CaNi2As2 [P4/nmm] | r²SCAN | V/N: 16.2 Å³/atom
Sc$_3$Rh$_2$Pt [P4/mmm] | DFT-LDA | V/N: 16.2 Å³/atom
TaNiGa$_2$ [P4/mmm] | PET-OMat-S (machine-learned potential) | V/N: 14.6 Å³/atom
Sr2SbTaO6 [Fm-3m], at 6 GPa | LAK | V/N: 14.5 Å³/atom
SrCuSn [P6$_3$/mmc] | HISS+SOC | V/N: 27.6 Å³/atom
germanium(IV) sulfide [I-42d], -1.5% uniaxial strain along [001] | HSE | V/N: 24.7 Å³/atom [experiment: unstrained GeS2 (I-42d): volume = 22.88 Å³/atom (diffraction)]
Bi2Si2O7 [Fd-3m] | TM | V/N: 11.0 Å³/atom
YScAu$_2$Pb$_2$ [P3m1] | r²SCAN | V/N: 23.9 Å³/atom